{"formula": "orthorhombic elemental iodine", "sg": "Cmce, no. 64", "xc": "r2SCAN+rVV10", "volume [Å³ per atom]": 41.0, "expt.": "volume 41.15 Å³/atom (100 K, diffraction)"}
{"formula": "27R-carborundum", "xc": "r2SCAN+rVV10", "volume [Å³ per atom]": 10.3, "expt.": "volume 10.34 Å³/atom (27-layer polytype, diffraction)"}
{"formula": "CaNaP", "sg": "P-62m, no. 189", "xc": "hybrid DFT (HSE06)", "theoretical energy gap [eV]": 2.05}
{"formula": "NaCl-type lanthanum monotelluride", "xc": "the RPA on formation and cohesion (on r2SCAN's orbitals)", "energy of formation from the elements within the RPA [eV/atom]": -1.68, "expt.": "formation enthalpy -279.2 kJ/mol (298 K, Knudsen effusion mass spectrometry)"}